Q: What does r2SCAN meta-GGA give for NaTlSSe (I2_12_12_1)?
A: The average volume per atom is 29.8 Å³/atom.

Q: What does MACE-MPA-0 (machine-learned potential) give for GaInSSe (R3m) (remark: doubtful: it relaxed to a cell whose proportions differ from the given one's by over 8%)?
A: The ΔEf is -0.41 eV per atom.

Task: estimate the DFT (PBEsol) result for K4SeSO6 (P3m1) (biaxially strained by -1% in the (0001) plane).
Answer: calculated minimum direct band gap 4.418 eV

Task: estimate the DFT (PBEsol) result for VW2 (C2/m).
Answer: calculated energy band gap 0.00 eV

Q: What does HSE12s give for Hf4Cr (I4/m) (at the lattice parameters of Hf4W)?
A: The calculated energy band gap is 0.00 eV.

Task: estimate the PET-OMat-S (machine-learned potential) result for full-Heusler FeCo2Ga.
Answer: lowest optical phonon frequency at Γ (imaginary shown as negative) 209.3 1/cm

Task: estimate the DFT (PBEsol) result for Zr6SnSi (Pm-3).
Answer: bulk modulus B0 114 GPa

Task: estimate the PET-MAD-S 1.6 (machine-learned potential) result for NaCd2GaS4 (I-42m).
Answer: ΔEf -0.99 eV per atom

Q: What does r2SCAN meta-GGA give for SrMgAgBi (F-43m)?
A: The density is 6.514 g/cm3, the mean nearest-neighbour distance is 3.287 Å, the lattice constant a is 7.590 Å and the average Mg-site bond length (8 nearest neighbors) is 3.287 Å.

Q: What does DFT-LDA give for Tl3TeI (C2/m)?
A: The lowest optical phonon frequency at Γ (imaginary shown as negative) is 17.34 1/cm.

Task: estimate the DD-RSH-CAM result for K4H2ClBr (P2/m) (biaxially strained by +1.5% in the (001) plane).
Answer: calculated energy band gap 6.59 eV

Q: What does HSEsol give for zinc-blende InP (F-43m) (shear strain of +5.4% between the [001] and [110] directions)?
A: The lowest optical phonon frequency at Γ (imaginary shown as negative) is 303.4 1/cm.

Q: What does HSE06 hybrid DFT give for Mn2CoZn (P4mm) (at 5 GPa) (remark: doubtful: it relaxed to a cell whose proportions differ from the given one's by over 8%)?
A: The calculated energy band gap is 0.00 eV.

Task: estimate the HSE06 hybrid DFT result for β-BeO (uniaxial strain ∥ [001]: +0.5%).
Answer: calculated minimum direct band gap 9.110 eV
When unstrained BeO (wurtzite, P63mc) is measured, the band gap is 10.6 eV.

Q: What does r2SCAN meta-GGA give for GaAlNAs (P3m1) (at 3 GPa)?
A: The lattice constant a is 3.544 Å, the lattice constant c is 5.909 Å, the density is 4.796 g/cm3, the mean nearest-neighbour distance is 2.043 Å, the minimum first-shell coordination distance d_min of Al is 1.867 Å and the maximum distance from Al to its first-shell neighbors is 1.867 Å.

Q: What does SCAN give for Ba6STeSe4 (C2/m)?
A: The calculated energy band gap is 2.25 eV.

Task: estimate the DFT (PBEsol) result for AlSc2Zr (P4/mmm).
Answer: bulk modulus B0 78 GPa

Q: What does DD-PBE0 give for β-BaZrP2O8?
A: The calculated energy band gap is 7.39 eV.

Task: estimate the HSE06 hybrid DFT result for HgHfPd (P4/nmm).
Answer: lowest optical phonon frequency at Γ (imaginary shown as negative) 54.71 1/cm

Q: What does PET-OMAD-S (machine-learned potential) give for Ca2AgInSe4 (I-42m)?
A: The C44 is 2.14 GPa, the Poisson's ratio (Voigt–Reuss–Hill average) is 0.448, the longitudinal wave velocity of the polycrystalline aggregate is 3.319 km s⁻¹, the shear sound speed (polycrystalline) is 1.017 km s⁻¹ and the Debye temperature from elastic constants is 110.1 K.

Q: What does r2SCAN+rVV10+SOC give for VMo2TaS8 (Pmm2) (shear strain of +1.5% between the [010] and [100] directions)?
A: The mean density of states in a window of roughly ±0.4 eV centred on EF is 0.463 states/eV per atom.

Task: estimate the DFT (PBEsol) result for LiZrRhSn (F-43m) (remark: without LO-TO splitting).
Answer: highest-frequency Γ mode without LO–TO splitting 392 1/cm

Task: estimate the r2SCAN meta-GGA result for CsNaZnO2 (C2/c).
Answer: hole eff. mass (directional harmonic avg.) 1.806 mₑ

Task: estimate the PET-MAD-S 1.6 (machine-learned potential) result for SrCaO4 (C2).
Answer: G_VRH 39.03 GPa, VRH Young's modulus 101.5 GPa, Poisson's ratio (Voigt–Reuss–Hill average) 0.300, longitudinal wave velocity of the polycrystalline aggregate 5.974 km s⁻¹, shear sound speed (polycrystalline) 3.195 km s⁻¹ and Debye temperature from elastic constants 442.1 K